Simulation summary

HSE06 predicts that ordered Sr$_{0.75}$Ca$_{0.25}$S [Pm$\bar{3}$m] has a crystallographic density D$_x$ of 3.380 g cm⁻³, an average distance from each atom to its closest neighbor of 2.980 Å, a lattice parameter a of 5.961 Å and an average bond length from S to its 6 closest atoms of 2.980 Å.
PBEsol predicts that CeCo2P2 [I4/mmm] has a crystallographic density D$_x$ of 7.675 g cm⁻³, an average distance from each atom to its closest neighbor of 2.381 Å, a lattice parameter a of 3.835 Å, a unit cell dimension c of 9.414 Å and an average Ce-site bond length (20 nearest neighbors) of 3.135 Å. Experiment gives it a = 3.895, c = 9.604 Å.
r2SCAN gives MgHg$_5$ZnTe$_7$ [R3m] a crystallographic density D$_x$ of 6.878 g cm⁻³, an average distance from each atom to its closest neighbor of 2.793 Å, a lattice parameter a of 4.595 Å and an average Hg-site bond length (4 nearest neighbors) of 2.834 Å.
r2SCAN gives KAgPCl$_6$ [C2] a crystallographic density D$_x$ of 2.615 g cm⁻³, an average distance from each atom to its closest neighbor of 2.396 Å, a lattice parameter a of 7.841 Å, a length of lattice vector b of 10.75 Å, a conventional unit cell angle β of 112.9 ° and an average P-site bond length (6 nearest neighbors) of 2.347 Å.
r2SCAN gives Hf$_3$SnH [Pm$\bar{3}$m] a crystallographic density D$_x$ of 12.55 g cm⁻³, an average distance from each atom to its closest neighbor of 2.396 Å, a lattice parameter a of 4.425 Å and an average Hf-site bond length (2 nearest neighbors) of 2.213 Å.
r2SCAN gives Ga$_2$Al$_2$N$_3$As [Cmm2] a crystallographic density D$_x$ of 4.804 g cm⁻³, an average distance from each atom to its closest neighbor of 2.011 Å, a lattice parameter a of 6.674 Å, a length of lattice vector b of 6.792 Å, a unit cell dimension c of 4.733 Å and an average As-site bond length (4 nearest neighbors) of 2.264 Å.
r2SCAN predicts that Ca$_2$Zn$_3$Si [R$\bar{3}$m] has a crystallographic density D$_x$ of 4.427 g cm⁻³, an average distance from each atom to its closest neighbor of 2.855 Å, a lattice parameter a of 5.378 Å, a unit cell dimension c of 13.68 Å and an average Zn-site bond length (12 nearest neighbors) of 2.960 Å.
r2SCAN predicts that Ca2AgIn [P4/mmm] has a crystallographic density D$_x$ of 4.702 g cm⁻³, an average distance from each atom to its closest neighbor of 3.236 Å and an average Ag-site bond length (8 nearest neighbors) of 3.204 Å.
PBEsol predicts that ordered Ge$_{0.75}$Sn$_{0.25}$C [Pm] has a crystallographic density D$_x$ of 5.702 g cm⁻³, an average distance from each atom to its closest neighbor of 1.817 Å, a lattice parameter a of 4.798 Å, a length of lattice vector b of 2.887 Å, a unit cell dimension c of 8.106 Å and a conventional unit cell angle β of 93.92 °.
r2SCAN predicts that Ca$_4$La$_3$YZn$_4$ [Cm] has a crystallographic density D$_x$ of 4.269 g cm⁻³, an average distance from each atom to its closest neighbor of 3.110 Å, a lattice parameter a of 10.34 Å, a length of lattice vector b of 10.34 Å, a unit cell dimension c of 7.226 Å and a conventional unit cell angle β of 111.0 °.
r2SCAN predicts that Nb$_6$CN$_2$ [P$\bar{3}$1m] has a crystallographic density D$_x$ of 8.072 g cm⁻³, an average distance from each atom to its closest neighbor of 2.170 Å, a lattice parameter a of 5.342 Å, a unit cell dimension c of 4.974 Å, an average bond length from N to its 6 closest atoms of 2.169 Å and an average bond length from C to its 6 closest atoms of 2.180 Å.
r2SCAN gives LaAgTe [P4/nmm] a crystallographic density D$_x$ of 6.971 g cm⁻³, an average distance from each atom to its closest neighbor of 3.215 Å, a lattice parameter a of 4.461 Å, a unit cell dimension c of 8.963 Å and an average Ag-site bond length (8 nearest neighbors) of 3.226 Å.